Calculated properties

ordered Mg₀.₅Hg₀.₅Se (#156)
functional: HSE06@PBE
calculated band gap: 1.1 eV

B2 MgAg (Pm-3m), +1.6% biaxial strain in the (110) plane
functional: DFT (PBE)
volume: 19 Å³/atom
experimental value: unstrained MgAg (Pm-3m): volume 18.00 Å³/atom (diffraction)

MgZnO2 (R-3m), +1.6% uniaxial strain along [1-100]
functional: rigid-ion Morse (force field)
energy relative to the unstrained cell: 1.945 meV/atom
uniaxial stress, positive in tension: 4.160 GPa

lithium magnesium nitride (#216)
functional: HSE06 hybrid DFT
calculated smallest direct gap: 3.637 eV
experimental value: LiMgN (alloy, Fm-3m): band gap 3.3 eV

rutile ZnF2 (P42/mnm)
functional: PET-OMAD-S (machine-learned potential)
volume: 12 Å³/atom
experimental value: volume 11.55 Å³/atom (diffraction)

β-tin elemental silicon (#141)
functional: DFT (PBEsol)
density of states within about 0.2 eV of the Fermi level: 0.352 states/eV per atom
mean Fermi velocity: 12.84 10⁵ m/s
Drude plasma energy (mean over directions): 10.71 eV
Drude plasma energy (in the basal plane): 10.60 eV
Drude plasma energy (along c): 10.93 eV
resistivity times mean free path, ρλ (mean over directions): 6.092 10⁻¹⁶ Ω m²

beta-molybdenum monoboride
functional: r2SCAN meta-GGA
density of states within about 0.2 eV of the Fermi level: 0.418 states/eV per atom
mean Fermi velocity: 6.093 10⁵ m/s
Drude plasma energy (mean over directions): 6.919 eV
resistivity times mean free path, ρλ (mean over directions): 7.160 10⁻¹⁶ Ω m²

antifluorite dilithium sulfide, +3% shear, axes [110] and [001]
functional: HSE06 hybrid DFT
calculated band gap: 4.3 eV